Lu3BiSe2 [P-3m1] / HSE06 with spin-orbit coupling / computed VBM–CBM gap 0.00 eV
BiScO4 [P2/c] / HSE06 with spin-orbit coupling / computed VBM–CBM gap 2.63 eV
Al10Ge2O19 [P1] / DD-r2SCANH with spin-orbit coupling / computed VBM–CBM gap 6.56 eV
NaScSe2 [R-3m] / HSE06 / computed VBM–CBM gap 2.17 eV
low-temperature monoclinic BaBiO3 [P2_1/c] / HSE06 / computed VBM–CBM gap 0.70 eV
VBe8Sn3Si4P16 [I-4] / HSE06 / computed VBM–CBM gap 0.95 eV
Sr2MgBi2 [Cmc2_1] / HSE06 with spin-orbit coupling / computed VBM–CBM gap 0.47 eV
AgAlTeSe [Cc] / r2SCAN+rVV10 / computed VBM–CBM gap 1.67 eV
RbZnAs [P-6m2] / an optimally tuned hybrid with spin-orbit coupling / computed VBM–CBM gap 1.15 eV
CuIn7Si4F24 [P-43m] / PBE0 / computed VBM–CBM gap 4.81 eV
K2HfTe3 [P2_1/m] / HSE06 / computed VBM–CBM gap 1.27 eV
Ca2H3Br [P-3m1] / HSE06 / computed VBM–CBM gap 2.55 eV
RbGdO2 [R-3m] / HSE06 / computed VBM–CBM gap 4.98 eV
Ca3Al2O6 [P2_1] / HSE06 / computed VBM–CBM gap 5.77 eV
Ca2FeAlO5 [Ima2] / HSE06 / computed VBM–CBM gap 3.24 eV
Y4BiS2 [Cmcm] / HSE06 with spin-orbit coupling / computed VBM–CBM gap 0.00 eV
InGa3O6 [Cm] / DD-r2SCANH with spin-orbit coupling / computed VBM–CBM gap 4.53 eV; vs observed: (In0.25Ga0.75)2O3 (alloy): band gap 4.55 eV (film)
Ag7PbCr8Zr8S32 [Fmm2] / r²SCAN / computed VBM–CBM gap 0.00 eV
Cr2Te4O11 [P2_1/c] / r2SCAN+U / computed VBM–CBM gap 2.67 eV
hexagonal GeSb4Te7 [P-3m1] / HSE06 / computed VBM–CBM gap 0.55 eV; vs observed: GeSb4Te7 (amorphous): optical gap 0.5 eV (film, optical transmission)
ordered Hg0.25Zn0.75Se [Pmn2_1] / G0W0 with spin-orbit coupling / computed VBM–CBM gap 1.79 eV
LaAlGe [I41md] / r²SCAN / computed VBM–CBM gap 0.00 eV; vs observed: band gap 0 eV (body-centred tetragonal, LaPtSi type, metallic, no gap)
gamma-In2Se3 / HSE06 / computed VBM–CBM gap 1.95 eV; vs observed: band gap 1.81 eV (γ)
LaAsS [Pnma] / HSE06 / computed VBM–CBM gap 0.00 eV
BiRuTe [P2_1/c] / r2SCAN+rVV10 / computed VBM–CBM gap 0.52 eV
Ca2Cl3F [C2/m] / HSE06 / computed VBM–CBM gap 6.48 eV
RhCd8Sn7Sb8As8 [P1] / r2SCAN+rVV10 / computed VBM–CBM gap 0.00 eV
LuAuAl [Pnma] / r²SCAN / computed VBM–CBM gap 0.00 eV
cubic Mg2Ge / r²SCAN / computed VBM–CBM gap 0.44 eV; vs observed: band gap 0.57 eV (CaF2 type, indirect, optical)
Cs4SCl2 [I4_1/amd] / DD-r2SCANH with spin-orbit coupling / computed VBM–CBM gap 4.32 eV
Cu2MgSiSe3S [Cm] / HSE06 / computed VBM–CBM gap 2.27 eV
La2(CN2)3 [C2/c] / HSE06 / computed VBM–CBM gap 3.96 eV